At the GGA-PBEsol level, Ti10B5CSi4 [Pm] shows a volume per atom of 12.9 Å^3/atom. At the HSE06 level, Rb3HCl2 [P-3m1] shows a calculated band gap of 4.30 eV. According to HSE06, a neutral scandium monovacancy in cubic Laves phase ScCo2 (24-atom cell) (remark: doubtful: the cells may be in different spin or electronic states, so their differences needn't come from the stated change) has a DOS within ~0.4 eV of E_F of 0.333 states/eV per atom, a spin polarization near E_F of -7.17 %, a net spin magnetisation per cell of 21.38 Bohr magnetons and a highest spin moment of any atom of 2.049 Bohr magnetons. According to GGA-PBEsol, Pd3Al [P4/mbm] has a ρ_calc of 10.07 g/cm3, an average nearest-neighbour interatomic distance of 2.593 Å, a unit-cell parameter a of 5.386 Å, a lattice constant c of 7.872 Å and a Pd–neighbour distance averaged over the 12 closest atoms of 2.737 Å. At the AM05 level, CaAu2GaAl(100) [I-4m2] (6.2 Å film) shows a WF of 3.44 eV. At the HISS level, a (001) film of CsBH4 (about 14 Å thick (on the ordered crystal's own axes), with Cl for the outermost H) shows a calculated band gap of 2.95 eV. When GaSe (phase not stated) is measured, the electron affinity is 3.35 eV. At the rev-vdW-DF2 level, a sheet of delta-GaSe [P63mc] (1 layer) shows an EA of 4.12 eV. According to r²SCAN+D3(BJ)-ATM, a neutral Zn vacancy in Cd3ZnS4 [Cc] (32-atom cell) (remark: doubtful: the moment doesn't fit the electron count, so bands are partly filled on this k-mesh) has a net spin magnetisation per cell of 1.769 Bohr magnetons and a highest spin moment of any atom of 0.273 Bohr magnetons. At the GGA-PBEsol level, Ru3CoNi2Al6 [Amm2] (remark: doubtful) shows a DOS within ~0.4 eV of E_F of 0.466 states/eV per atom. At the GGA-PBEsol level, the (010) surface of ScInZnSe3 [P21/m] (5.8 Å film) shows an EA of 3.72 eV. In experiments on ZnSiP2 (chalcopyrite, I-42d), the band gap is 2.1 eV (earlier experiments on single crystals). According to GW (G₀W₀@r²SCAN), Ca substituting for Zn in chalcopyrite ZnSiP2 [I-42d] (1 in 8) has a calculated width of the largest electronic gap close to E_F of 1.920 eV and a calculated gap between the highest occupied and lowest unoccupied levels of 1.920 eV. According to GGA-PBEsol, a lead-for-silver substitution in Mg5RhAg [P4/mmm] (1 in 4) has a DOS within ~0.4 eV of E_F of 0.402 states/eV per atom. According to r²SCAN, SrTiSn3(11-20) [P6_3/mmc] (13.8 Å film) has an average nearest-neighbour interatomic distance of 2.928 Å, an extent of the slab's atomic coordinates along the surface normal of 13.51 Å and a min. internuclear distance of 2.729 Å. According to GGA-PBEsol, a neutral rhodium monovacancy (site 3 of 3) in Ta2Rh5Ni [Pbam] (32-atom cell) has a DOS within ~0.4 eV of E_F of 0.664 states/eV per atom. At the GGA-PBEsol level, Cr2AlB2(100) [Cmmm] (5.8 Å film) shows a WF of 4.32 eV. At the HISS level, Sr2TaNb4CO8 [Imma] (close pair) (remark: doubtful: it includes the strain energy of another functional's geometry) shows a binding energy E_b of the defect pair (negative for attraction) of 2.148 eV. At the SCAN+rVV10 level, Sn substituting for As (site 2 of 6) in In4Ga3As6Sb [Cm] (1 in 18) (remark: doubtful: it includes the strain energy of another functional's geometry) shows a ΔE_sub of 1.39 eV. According to GGA-PBEsol, a neutral sodium monovacancy in CsNaHgS2 [C2/m] (30-atom cell) (remark: doubtful: the moment doesn't fit the electron count, so bands are partly filled on this k-mesh) has a net spin magnetisation per cell of 0.657 Bohr magnetons and a highest spin moment of any atom of 0.097 Bohr magnetons. According to HSE12s, Ti2Ta4Nb(010) [P-1] (12.2 Å film) has a WF of 4.02 eV. According to r²SCAN, Y2Al(010) [Pnma] (10.1 Å film) has an average nearest-neighbour interatomic distance of 3.091 Å, an extent of the slab's atomic coordinates along the surface normal of 8.015 Å and a min. internuclear distance of 3.001 Å. At the GGA-PBEsol level, Ga substituting for Co (next to 6 Al and 6 Co) in TiCo2Al2 [R3m] (1 in 14) shows a DOS within ~0.4 eV of E_F of 0.974 states/eV per atom, a spin polarization near E_F of -15.81 %, a net spin magnetisation per cell of 6.213 Bohr magnetons and a highest spin moment of any atom of 0.647 Bohr magnetons. According to r²SCAN, Ba2Pt4Cu5Au [Cmmm] has a ΔH_f of -0.35 eV per atom. At the N12 level, V substituting for Ti in Ti3N [R-3c] (1 in 24) shows a ΔE_sub of 0.45 eV. At the PET-OMat-S (machine-learned potential) level, LaPd2GeSb [P4/nmm] shows a G_Hill of 29.89 GPa, a Young's modulus E in the Hill approximation of 81.34 GPa, a C11 of 136.8 GPa, a C12 of 65.06 GPa, a C13 of 82.76 GPa and a C33 of 143.4 GPa. According to HSEsol, ordered Ru2Ta0.5Nb1.5C3 [P1] has a DOS within ~0.4 eV of E_F of 0.286 states/eV per atom. According to r²SCAN+SOC, a neutral tellurium monovacancy (site 1 of 2) in Sc5Te2 [Cmcm] (28-atom cell) has a DOS within ~0.4 eV of E_F of 0.979 states/eV per atom. As measured, TaPt (phase not stated) has a band gap of 0 eV (a metal, no gap). At the r²SCAN+rVV10 level, TaPt [Pmma] shows a calculated band gap of 0.00 eV. According to LDA, Ba4Pd4LiAg3Zn4 [R3m] (remark: doubtful: it includes the strain energy of another functional's geometry) has an energy of mixing ΔE_mix (reference states: BaPdAgZn and BaPdLiZn, both in space group R3m) of -6.562 meV/atom. According to GGA-PBEsol, neutral hydrogen at an interstitial site in MgCu5 [R32] (24-atom cell, Mg-rich) (remark: doubtful) has a formation energy of 0.10 eV. At the GGA-PBEsol level, a film, in (110) orientation, of WRh8 (about 11 Å thick ({100} on the underlying cubic axes), with Pt for the outermost Rh) shows a calculated band gap of 0.00 eV. In the lab, GaAs0.25Sb0.75 (alloy, F-43m) shows a band gap of 0.68 eV (polycrystal, 300 K, optical). According to B3PW91, ordered GaAs0.25Sb0.75 [P-4m2] has a calculated width of the largest electronic gap close to E_F of 0.891 eV and a calculated gap between the highest occupied and lowest unoccupied levels of 0.891 eV. At the AM05 level, Nb6PdGa [Pm-3] shows a DOS within ~0.4 eV of E_F of 1.226 states/eV per atom.